{"formula": "Ge5Si9", "sg": "Cm", "case": "+3.6% shear strain between [001] and [010]", "xc": "PW91", "remark": "doubtful: the k-points may have missed a band edge, or a crossing of bands", "computed band gap [eV]": 0.43}
{"formula": "zirconium monocarbide", "sg": "Fm-3m", "case": "on the lattice of TaC", "xc": "PET-OMat-S (machine-learned potential)", "remark": "without LO-TO splitting", "highest zone-center phonon frequency [cm⁻¹]": 525}
{"formula": "cubic strontium nickel molybdate", "case": "+2% biaxial strain in the (001) plane, other dimensions held", "xc": "GGA-PBEsol", "mean distance to the nearest neighbour [Å]": 2.103, "shortest distance from Sr to its first shell of neighbours [Å]": 2.791, "longest distance from Sr to its first shell of neighbours [Å]": 2.818}
{"formula": "CuZn2O3", "sg": "Cm", "xc": "SevenNet-0 (machine-learned potential)", "shear modulus (Hill average) [GPa]": 26.81, "Young's modulus (Hill average) [GPa]": 75.18, "Poisson's ratio (Hill average)": 0.402, "longitudinal speed of sound in a polycrystal [km/s]": 5.462, "transverse speed of sound in a polycrystal [km/s]": 2.208, "elastic Debye temperature [K]": 323.4}
{"formula": "Cu3In2AlO6", "sg": "C2/m", "xc": "GGA-PBE", "volume [Å³ per atom]": 12.9}
{"formula": "3C-silicon carbide", "sg": "F-43m", "xc": "PBEsol+D3", "remark": "without LO-TO splitting", "highest zone-center phonon frequency [cm⁻¹]": 812, "observed": "highest zone-centre phonon 797.5 cm⁻¹ (3C (zinc blende), 292 K, FTIR reflectance)"}
{"formula": "ZrHfSi2", "sg": "P21/m", "xc": "GGA-PBE", "remark": "doubtful: it includes the strain energy of another functional's geometry", "formation energy [eV per atom]": -0.89}
{"formula": "vacancy-ordered double perovskite cesium hexachlorotellurate", "sg": "Fm-3m", "case": "-1% uniaxial strain along [110]", "xc": "PET-MAD-S 1.6 (machine-learned potential)", "volume [Å³ per atom]": 32.4, "observed": "unstrained Cs2TeCl6 (Fm-3m): volume 31.65 Å³/atom (diffraction)"}
{"formula": "AuTe2I", "sg": "Pmma", "case": "-2% biaxial strain in the (001) plane", "xc": "SevenNet-l3i5 (machine-learned potential)", "volume [Å³ per atom]": 32.2, "observed": "unstrained AuTe2I (Pmma): volume 30.24 Å³/atom (diffraction)"}
{"formula": "CaZn2P2", "sg": "P-3m1", "case": "-2% biaxial strain in the (0001) plane", "xc": "PET-MAD-S 1.6 (machine-learned potential)", "energy relative to the unstrained cell [meV/atom]": 7.974, "mean in-plane stress, positive in tension [GPa]": -3.472}
{"formula": "Pb2ZrTiO6", "sg": "P4mm", "xc": "B3LYP", "computed band gap [eV]": 4.10}
{"formula": "NiCu2", "sg": "I4/mmm", "case": "+1.6% biaxial strain in the (001) plane", "xc": "rev-vdW-DF2", "remark": "doubtful", "density of states within about 0.2 eV of the Fermi level [states/eV per atom]": 0.649}
{"formula": "Sr3SnO", "sg": "Pm-3m", "case": "on the lattice of Ca3SnO", "xc": "rSCAN", "density of states within about 0.2 eV of the Fermi level [states/eV per atom]": 0.028}
{"formula": "rock-salt tin monotelluride", "sg": "Fm-3m", "xc": "GGA-PBEsol", "volume [Å³ per atom]": 30.9, "observed": "volume 31.11 Å³/atom (diffraction)"}
{"formula": "Lu6Ni2Ga", "sg": "Immm", "xc": "GGA-PBE", "lattice constant a [Å]": 9.066, "lattice constant b [Å]": 9.289, "lattice constant c [Å]": 9.723}
{"formula": "ordered In0.4Ga0.6P", "sg": "R3m", "case": "at 4 GPa", "xc": "PET-OMAD-S (machine-learned potential)", "volume [Å³ per atom]": 21.1}
{"formula": "Mo3TaS8", "sg": "P-6m2", "xc": "r²SCAN", "remark": "doubtful: it includes the strain energy of another functional's geometry", "formation energy [eV per atom]": -1.01}
{"formula": "TlScF4", "sg": "P4/mmm", "xc": "WC", "remark": "doubtful", "hole mass (harmonic mean over directions) [m_e]": 1.760}
{"formula": "La6ZnPbC2", "sg": "P4/mmm", "xc": "PBE+D3", "volume [Å³ per atom]": 28.1}
{"formula": "PbS", "sg": "P63/mmc", "xc": "GGA-PBE", "mean electron effective mass [electron masses]": 0.28, "observed": "PbS (Fm-3m): electron mass 0.1 m_e"}
{"formula": "W3VS2Se6", "sg": "Pm", "xc": "GFN1-xTB (tight binding)", "density of states within about 0.4 eV of the Fermi level [states/eV per atom]": 0.388}
{"formula": "ordered AlP0.75As0.25", "sg": "Amm2", "case": "+1.2% uniaxial strain along [010]", "xc": "r²SCAN", "remark": "doubtful", "mean electron effective mass [electron masses]": 0.31}
{"formula": "In3Ga2AlAs6", "sg": "P3m1", "xc": "GGA-PBEsol", "volume [Å³ per atom]": 25.5}
{"formula": "stannous oxide", "sg": "Pmn2_1", "case": "-2% uniaxial strain along [001]", "xc": "revPBE+D3(BJ)", "remark": "doubtful: it relaxed to a cell whose proportions differ from the given one's by over 8%", "volume [Å³ per atom]": 17.4, "observed": "unstrained SnO (P4/nmm): volume 17.48 Å³/atom (diffraction)"}